DFT results

At the r²SCAN+D3(BJ) level, AuNO2F6 (P2/m) (at 1.5 GPa) shows a unit cell dimension a of 4.647 Å, a lattice parameter b of 5.466 Å, a lattice parameter c of 4.783 Å, a ρ of 4.885 g/cm^3, an average nearest-neighbour interatomic distance of 1.668 Å and a minimum distance from Au to its nearest neighbors of 1.904 Å.

At the DFT (r2SCAN) level, BaNi2Cu3 (P6/mmm) shows a unit cell dimension a of 5.236 Å, a lattice parameter c of 3.943 Å, a ρ of 7.900 g/cm^3 and an average nearest-neighbour interatomic distance of 2.574 Å.

According to hybrid DFT (HSE06), cubic SrSnF6 (Fm-3m) has a unit cell dimension a of 8.781 Å, a ρ of 3.142 g/cm^3 and an average nearest-neighbour interatomic distance of 2.029 Å. In the lab, it shows a = 8.594 Å (ordered ReO3 type, cubic, form listed for 953 K and below).

According to hybrid DFT (HSE06), Ag2O3 (Fdd2) has a unit cell dimension a of 10.43 Å, a lattice parameter b of 12.74 Å, a lattice parameter c of 3.819 Å, a ρ of 6.901 g/cm^3, an average nearest-neighbour interatomic distance of 1.958 Å and a minimum distance from Ag to its nearest neighbors of 1.935 Å. Measurements on it find a = 10.49, b = 12.869, c = 3.664 Å (diffraction, on the paper's own axes) and a density of 7.084 g/cm³.

According to DFT (r2SCAN), monoclinic Mg4ZnCdS6 (C2/m) (at a pressure of 5 GPa) has a unit cell dimension a of 18.84 Å, a lattice parameter b of 3.632 Å, a lattice parameter c of 6.301 Å, a ρ of 3.820 g/cm^3, an average nearest-neighbour interatomic distance of 2.550 Å and a minimum distance from Zn to its nearest neighbors of 2.537 Å.

At the DFT (r2SCAN) level, monoclinic KNaNb2O6 (Pm) shows a unit cell dimension a of 4.050 Å, a lattice parameter b of 3.941 Å, a lattice parameter c of 7.975 Å, a ρ of 4.486 g/cm^3, an average nearest-neighbour interatomic distance of 2.038 Å and a conventional unit cell angle β of 90.42 °. In the lab, Na0.5K0.5NbO3 (alloy, Amm2) shows a density of 4.46 g/cm³ (ceramic, hot pressed, 98.9% dense).

At the hybrid DFT (HSE06) level, RbK2ReO4 (I-4) shows a unit cell dimension a of 6.277 Å, a lattice parameter c of 8.077 Å, a ρ of 4.319 g/cm^3, an average nearest-neighbour interatomic distance of 2.162 Å, a minimum distance from Re to its nearest neighbors of 1.808 Å and a distance from rhenium to the furthest atom in its first coordination sphere of 1.808 Å.

According to hybrid DFT (HSE06), rhombohedral Sc6YGaO12 (R-3) has a unit cell dimension a of 9.031 Å, a lattice parameter c of 10.17 Å, a ρ of 4.302 g/cm^3 and an average nearest-neighbour interatomic distance of 2.026 Å.

At the DFT (r2SCAN) level, monoclinic YSeO3F (P21/m) shows a unit cell dimension a of 4.387 Å, a lattice parameter b of 7.012 Å, a lattice parameter c of 6.562 Å, a ρ of 3.884 g/cm^3, an average nearest-neighbour interatomic distance of 1.858 Å and a conventional unit cell angle β of 95.71 °.

According to r²SCAN+D3(BJ), 1T-TiS2 has a unit cell dimension a of 3.403 Å, a lattice parameter c of 5.696 Å, a ρ of 3.255 g/cm^3, an average nearest-neighbour interatomic distance of 2.415 Å and an avg. distance from S to its 3 NNs of 2.415 Å. As measured, TiS2 (P-3m1) has a = 3.4 Å (powder X-ray diffraction) and a density of 3.21 g/cm³ (polycrystal).

According to DFT (r2SCAN), monoclinic RuGe2 (C2/m) (uniaxially strained by +0.5% along [100]) has a unit cell dimension a of 9.044 Å, a lattice parameter b of 3.087 Å, a lattice parameter c of 7.684 Å, a ρ of 8.738 g/cm^3, an average nearest-neighbour interatomic distance of 2.494 Å and a minimum distance from Ge to its nearest neighbors of 2.418 Å.

At the DFT (r2SCAN) level, rhombohedral Ga5P2As2Sb (R3m) (+0.5% biaxial strain parallel to (10-10)) shows a unit cell dimension a of 4.008 Å, a lattice parameter c of 49.48 Å, a ρ of 4.917 g/cm^3, an average nearest-neighbour interatomic distance of 2.424 Å, a minimum distance from Ga to its nearest neighbors of 2.358 Å and a distance from gallium to the furthest atom in its first coordination sphere of 2.653 Å.

At the r²SCAN+D3(BJ) level, trigonal Sn3Pt2S8Se2 (P3m1) (uniaxially strained by -1% along [11-20]) shows a unit cell dimension a of 3.641 Å, a lattice parameter c of 28.62 Å, a ρ of 5.903 g/cm^3, an average nearest-neighbour interatomic distance of 2.509 Å, a minimum distance from Pt to its nearest neighbors of 2.404 Å and a distance from platinum to the furthest atom in its first coordination sphere of 2.487 Å.

According to r²SCAN+D3(BJ), SnGe5P6 (Cm) has a unit cell dimension a of 6.362 Å, a lattice parameter b of 11.02 Å, a lattice parameter c of 7.975 Å, a ρ of 4.113 g/cm^3, an average nearest-neighbour interatomic distance of 2.355 Å and a conventional unit cell angle β of 105.4 °.

According to DFT (r2SCAN), rhombohedral CsRb2BiF6 (R3) has a unit cell dimension a of 6.866 Å, a lattice parameter c of 16.81 Å, a ρ of 4.551 g/cm^3, an average nearest-neighbour interatomic distance of 2.441 Å and an avg. distance from Rb to its 6 NNs of 2.811 Å.

At the DFT (r2SCAN) level, tetragonal Cd3Mg2SeTe4 (I-4m2) (at a pressure of 1 GPa) shows a unit cell dimension a of 4.533 Å, a lattice parameter c of 31.39 Å, a ρ of 5.022 g/cm^3, an average nearest-neighbour interatomic distance of 2.739 Å, a minimum distance from Se to its nearest neighbors of 2.607 Å and a distance from selenium to the furthest atom in its first coordination sphere of 2.607 Å.

At the DFT (r2SCAN) level, Mg4NbO5 (I4/m) shows a unit cell dimension a of 6.857 Å, a lattice parameter c of 4.197 Å, a ρ of 4.546 g/cm^3, an average nearest-neighbour interatomic distance of 2.077 Å and an avg. distance from O to its 6 NNs of 2.148 Å.

At the DFT (PBEsol) level, anatase TiO2 (I41/amd) (-0.8% biaxial strain parallel to (001)) shows a unit cell dimension a of 3.743 Å, a lattice parameter c of 9.686 Å, a ρ of 3.909 g/cm^3, an average nearest-neighbour interatomic distance of 1.920 Å, a minimum distance from O to its nearest neighbors of 1.920 Å and a distance from oxygen to the furthest atom in its first coordination sphere of 1.994 Å. In experiments on unstrained TiO2 (anatase, I41/amd), a = 3.785, c = 9.513 Å (powder, diffraction database) and the density is 3.9 g/cm³ (theoretical density).

At the DFT (r2SCAN) level, rhombohedral NiGaF6 (R-3) shows a unit cell dimension a of 4.910 Å, a lattice parameter c of 13.06 Å, a ρ of 4.427 g/cm^3 and an average nearest-neighbour interatomic distance of 1.892 Å.

According to DFT (r2SCAN), monoclinic Mg2C3 (C2/m) has a unit cell dimension a of 4.774 Å, a lattice parameter b of 4.678 Å, a lattice parameter c of 5.011 Å, a ρ of 2.592 g/cm^3, an average nearest-neighbour interatomic distance of 1.687 Å and a conventional unit cell angle β of 104.3 °. When it is measured, a = 4.831, b = 4.7 Å (synchrotron powder X-ray diffraction, on the paper's own axes) and the density is 2.58 g/cm³ (β, monoclinic).

At the DFT (r2SCAN) level, tetragonal MgRu2B2 (P4/mbm) shows a unit cell dimension a of 6.073 Å, a lattice parameter c of 2.870 Å, a ρ of 7.785 g/cm^3 and an average nearest-neighbour interatomic distance of 2.189 Å.

At the DFT (r2SCAN) level, monoclinic RbTlPdF3Br (Pm) (-1% biaxial strain parallel to (001)) shows a unit cell dimension a of 6.337 Å, a lattice parameter b of 3.815 Å, a lattice parameter c of 6.584 Å, a ρ of 5.728 g/cm^3, an average nearest-neighbour interatomic distance of 2.276 Å and a minimum distance from Rb to its nearest neighbors of 2.805 Å.

At the DFT (r2SCAN) level, cubic BaInO3 (Pm-3m) shows a unit cell dimension a of 4.219 Å, a ρ of 6.639 g/cm^3, an average nearest-neighbour interatomic distance of 2.284 Å and an avg. distance from Ba to its 12 NNs of 2.983 Å.

At the DFT (r2SCAN) level, hexagonal Sn2PbSi (P-6m2) (uniaxially strained by -2% along [0001]) shows a unit cell dimension a of 4.503 Å, a lattice parameter c of 14.64 Å, a ρ of 6.108 g/cm^3, an average nearest-neighbour interatomic distance of 2.678 Å, a minimum distance from Si to its nearest neighbors of 2.381 Å and a distance from silicon to the furthest atom in its first coordination sphere of 2.702 Å.